Mg₃Ir₄Al in Im3̄m was studied in DFT (PBEsol), where its E_f equals -0.40 eV/atom.
Within DFT (r2SCAN), Zr2N in P42/mnm is found to have a modulus of elasticity in shear of 77 GPa and a Young's modulus of 202 GPa.
NiPtS2 in Pmm2 (temperature: 300) was studied in Boltzmann equation in PET-MAD, on a structure that the potential relaxed and DFT didn't, where its relative weight of the Wigner coherence term in κ_lat at room temperature (BTE with an ML interatomic potential) equals 0.40 %, its fractional four-phonon scattering rate Γ_4/Γ_tot of heat-carrying phonons at room temperature from the Boltzmann transport equation (BTE) using an ML interatomic potential equals 6.9 %, its cutoff MFP giving half of the total lattice thermal conductivity at room temperature by the BTE with a machine-learned force field equals 107.3 nm, its lattice thermal conductivity κ_a at room temperature (Boltzmann transport, ML potential) equals 19.99 W/(m·K), its b-axis lattice thermal conductivity at room temperature (machine-learned interatomic potential, phonon BTE) equals 30.26 W/(m·K) and its κ_L along c at room temperature (MLIP-BTE) equals 23.48 W/(m·K).
Sc₂SiBSe in P6₃/mmc was studied in DFT (r2SCAN), where its total magnetic moment per atom equals 0.00 Bohr magnetons per atom.
Within RPBE, rock-salt zirconium nitride in Fm3̄m (compare: structure) is found to have a volume V from the Hammer–Hansen–Nørskov functional (RPBE) of 12.31 Å^3/atom and a RPBE enthalpy of formation ΔH_f at 0 K of -1.546 eV/atom. As measured, it has a volume of 11.99 Å³/atom (diffraction) and a formation enthalpy of -87 kcal/mol (298 K).
Within DFT (r2SCAN), BaN₄ in P4₂/mnm is found to have a density of 3.36 g/cc, an E_coh per atom of 4.57 eV/atom and a total DOS at the Fermi energy of 0.493 per eV per atom.
Within DFT (r2SCAN), Ag₃In₈Ga(112) surface in I4/mmm is found to have a work function φ of 4.10 eV.
PtO2 in Cmce (temperature: 600, bands: hse06, doping: 21) was studied in Boltzmann transport at a constant relaxation time (r²SCAN's bands fitted to HSE06's, with spin-orbit coupling), where its thermoelectric power for 10²¹ holes/cm³ at 600 K assuming a constant relaxation time equals 255 μV/K, its hole transport effective mass at 600 K and a carrier density of 10²¹ cm⁻³ equals 3.66 mₑ, its N_v*K* (p = 10²¹ cm⁻³, T = 600 K) equals 3.0, its maximum p-type power factor at 600 K (τ = 10 fs) equals 50.2 μW/(cm K²), its maximum p-type power factor along the best axis at 600 K (τ = 10 fs) equals 77.0 μW/(cm K²) and its peak σS² along the most favourable axis relative to σS² along the least favourable axis at equal p-type doping (600 K) equals 33.0.
Gd₆WO₁₂ in R3̄ was studied in DFT (r2SCAN), where its maximum on-site magnetic moment equals 6.83 μ_B, its net magnetization equals 0.00 T and its energy by which FM order is favored over the best competing order equals -5 meV per magnetic atom.
Within DFT (r2SCAN), TiNbRu₂(110) surface in Fm3̄m is found to have a surface energy σ of 2.17 J m-2.
Cu₂CdGeSe₃S in Cm was studied in DFT (r2SCAN), where its lattice contribution to the thermal conductivity at room temperature, maximized over direction (Boltzmann equation, r2SCAN functional) equals 4.40 W/(m·K).
Within r²SCAN+rVV10, LiMo₂O₆ in R3 is found to have a density of 4.89 g/cc, a formation energy ΔE_cp relative to the most competing phases of 38 meV per atom, an E_coh per atom of 5.58 eV/atom and a total DOS at the Fermi energy of 0.20 per eV per atom.
LiSiSe in P3̄m1 was studied in r²SCAN with independent particles and HSE06's gap, where its spread in the absorption edge across light polarizations equals 1.45 eV, its high-frequency dielectric constant ε_∞ in the independent-particle approximation equals 7.06, its photovoltaic efficiency limit for an absorber thickness of 500 nm equals 30.7 % and its abs. coeff. (589 nm) equals 3.27 per μm.
Within r²SCAN+DMFT at 600 K with a fixed double counting, paramagnetic, with an assumed rate for phonons, Ti₄Ta₄Fe₁₅Si₉ in F4̄3m (double counting: fixed, bands: r2scan, kelvin: 600) is found to have a ρ_DMFT(600 K) of 322 μΩ cm.
Within strained cells' stresses (r²SCAN), Ga2SbP in I-42d (temperature: 900, bands: hse06, carriers: electrons, doping: 19) is found to have a longitudinal elastic constant supplied to AMSET of 128 GPa.
Sc2Se2S in R-3m was studied in r²SCAN+rVV10, where its E_f equals -1.98 eV/atom.